Simulation summary

At the HSE06 level, Pt2AgZn in No. 25 shows a calculated band gap of 0.00 eV. According to r²SCAN, Cd3Be3S2Se4 in No. 156 has an electron effective mass of 0.21 electron masses. At the HSE12+SOC level, SrCa5O6 in No. 12 shows a calculated band gap of 5.68 eV. At the rVV10 level, CdGa2Te4 in R-3m shows a volume of 32.9 Å³ per atom. As measured, CdGa2Te4 (I-4) has a volume of 31.32 Å³/atom (diffraction). At the LDA level, Cs2MgH4 in No. 139 (uniaxially strained by +0.8% along [100]) shows a calculated smallest direct gap of 2.990 eV. According to r²SCAN, PdGaIn4 in No. 123 has a formation energy of -0.26 eV per atom. According to PBEsol+D3(BJ), Mg2Sn2P3As in C2 (+1.5% biaxial strain in the (001) plane) has an energy relative to the unstrained cell of 3.045 meV/atom and a mean in-plane stress, positive in tension of 1.308 GPa. According to DSH, LaLu3O6 in No. 146 has a calculated smallest direct gap of 7.117 eV. According to r²SCAN, Na3Hg2In3Te8 in P-4 has a hole mass (harmonic mean over directions) of 0.352 m_e. According to PBEsol, ordered MnHgSe0.5Te1.5 in No. 156 (remark: not the ground state) has a density of states within about 0.2 eV of the Fermi level of 0.206 states/eV per atom, a spin polarisation near the Fermi level of -53.86 %, a shear modulus (Hill average) of 11.31 GPa, a Young's modulus (Hill average) of 31.21 GPa, an elastic constant C11 of 59.03 GPa and an elastic constant C12 of 37.48 GPa. At the revTPSS level, SrAg2S2 in No. 164 shows a calculated smallest direct gap of 0.861 eV. According to MS2, CuAu-ordered GaAs0.5P0.5 (SL with (m, n) = (1, 1)) has a volume of 21.8 Å³ per atom. According to PBEsol, ordered Mg0.4Zn0.6O in No. 44 has a hole mass (harmonic mean over directions) of 1.207 m_e, a shear modulus (Hill average) of 41.72 GPa, a Young's modulus (Hill average) of 113.4 GPa, a Poisson's ratio (Hill average) of 0.359 and a longitudinal speed of sound in a polycrystal of 6.442 km/s. At the CAM-B3LYP level, ZnTe in No. 216 (uniaxially strained by +0.5% along [111]) shows a calculated smallest direct gap of 4.710 eV. As measured, unstrained ZnTe (F-43m) has a band gap of 2.3 eV (300 K). At the GFN1-xTB (tight binding) level, Al4PAs3 in Amm2 shows a bulk modulus of 68 GPa. At the PBEsol level, V3W5 in No. 229 (+1.5% (110) biaxial strain) shows a volume of 14.8 Å³ per atom.